DFT-PBEsol gives SnNa2CPO7 [P2_1/m, monoclinic] a volume of 13.8 Å^3/atom.

DFT-r2SCAN predicts that the Cu-In-Sn compound Cu2In3Sn [Amm2, orthorhombic] has a volume of 20.9 Å^3/atom.

PET-OMat-S (machine-learned potential) predicts that the Sc-Zr-Ru-Ni compound ScZrRu3Ni3 [P-4m2, tetragonal] (-0.8% uniaxial strain along [110]) has a volume of 14.1 Å^3/atom.

PET-MAD-S 1.6+D3(BJ) (machine-learned potential) gives ordered Ba0.5Sr0.5ZrO3 [Pmm2, orthorhombic] (remark: doubtful: the cell's symmetry or starting geometry may have kept it from a lower structure) a volume of 14.4 Å^3/atom.

DFT-PBE gives platinum cadmium germanide (Pt3Cd3Ge2) [Pmm2, orthorhombic] a volume of 18.9 Å^3/atom.

SevenNet-l3i5 (machine-learned potential) gives platinum a volume of 15.7 Å^3/atom. When it is measured, the volume is 15.09 Å³/atom (diffraction).

PET-OMat-S (machine-learned potential) gives the Cr-Ga compound CrGa4 [C2/m, monoclinic] (+2% biaxial strain in the (001) plane) (remark: doubtful: it relaxed to a cell whose proportions differ from the given one's by over 8%) a volume of 15.5 Å^3/atom.

DFT-PBE gives fluorite-type titanium dihydride (at 9 GPa) a volume of 6.8 Å^3/atom. When TiH2 (Fm-3m) at ambient pressure is measured, the volume is 7.42 Å³/atom (diffraction).

DFT-PBEsol predicts that ordered Ta0.5Nb0.5N [Cm, monoclinic] (-2% biaxial strain in the (010) plane) has a volume of 12.5 Å^3/atom.

MACE-MPA-0+D3(BJ) (machine-learned potential) predicts that ordered ZnS0.5Se0.5 [P-4m2, tetragonal] (P-4m2 order with 33% unlike pairs) has a volume of 21.1 Å^3/atom.

PBE+U gives strontium iridium chromium oxide (Sr4IrCrO8) [Cmmm, orthorhombic] a volume of 14.0 Å^3/atom.

DFT-PBEsol gives PbLi2GeS4 [C2/m, monoclinic] a volume of 18.9 Å^3/atom.

PET-OMAD-S (machine-learned potential) gives ordered Ga0.5Al0.5P0.75As0.25 [Cm, monoclinic] a volume of 20.9 Å^3/atom.

rev-vdW-DF2 predicts that PbTe3S [Cm, monoclinic] has a volume of 31.7 Å^3/atom.

DFT-PBE gives Al3P2As [Imm2, orthorhombic] a volume of 21.7 Å^3/atom.

DFT (LDA) gives ordered Sn0.25Si0.25Ge0.5 [Cm, monoclinic] (+1% uniaxial strain along [100]) a volume of 24.1 Å^3/atom.

DFT-PBE predicts that ordered Ta0.5Nb0.5Co3 [P-6m2, hexagonal] has a volume of 12.0 Å^3/atom.

DFT-PBE predicts that calcium zinc nitride (Ca2ZnN2) [I4/mmm, tetragonal] has a volume of 16.3 Å^3/atom. Measurements on it find a volume of 16.26 Å³/atom (diffraction).

PET-MAD-S 1.6 (machine-learned potential) predicts that ordered In0.25Ga0.75P0.5Sb0.5 [R3m, rhombohedral] has a volume of 25.9 Å^3/atom.

DFT-PBEsol gives ordered Sn0.5Si0.5O2 [P2, monoclinic] a volume of 14.0 Å^3/atom.

PET-MAD-S 1.6 (machine-learned potential) predicts that ordered Si0.5Sn0.5 [Pmma, orthorhombic] (-2.4% biaxial strain in the (001) plane) has a volume of 26.3 Å^3/atom.

r2SCAN+rVV10 gives ordered Cd0.5Hg0.5S0.5Te0.5 [P3m1, trigonal] (+1% biaxial strain in the (0001) plane) a volume of 30.4 Å^3/atom.

DFT-PBE predicts that lead germanide (PbGe3) [P-6m2, hexagonal] has a volume of 28.6 Å^3/atom.

DFT-PBEsol gives the Pt-Ni-Cu-Al compound PtNi3Cu2Al4 [P3m1, trigonal] a volume of 13.6 Å^3/atom.

DFT (LDA) predicts that calcium aluminum tantalum oxide (Ca2AlTaO6) [I4/m, tetragonal] has a volume of 10.8 Å^3/atom.

DFT (LDA) predicts that zirconium niobium silicide (ZrNb3Si4) [Pmm2, orthorhombic] has a volume of 15.7 Å^3/atom.

DFT-r2SCAN gives hafnium germanide (Hf3Ge2) [P4/mbm, tetragonal] (-3% biaxial strain in the (110) plane) a volume of 18.1 Å^3/atom.

DFT (LDA) predicts that strontium magnesium platinum oxide (Sr3MgPtO6) [R-3c, rhombohedral] (+1.6% uniaxial strain along [1-100]) has a volume of 13.1 Å^3/atom. When unstrained Sr3MgPtO6 (R-3c) is measured, the volume is 13.56 Å³/atom (293 K, diffraction).

PET-OMAD-S+D3(BJ) (machine-learned potential) gives ordered Sc0.6In0.2Al0.2N [Cm, monoclinic] a volume of 10.6 Å^3/atom.

DFT-PBE predicts that ordered Sc0.6Al0.4N [R-3m, rhombohedral] (+1.5% uniaxial strain along [11-20]) has a volume of 10.4 Å^3/atom.

DFT-PBEsol gives manganese cobalt germanide (MnCoGe) [P6_3/mmc, hexagonal] (-1% biaxial strain in the (0001) plane) a volume of 11.6 Å^3/atom.

WC gives Ti2GeO6 [C222, orthorhombic] a volume of 18.9 Å^3/atom.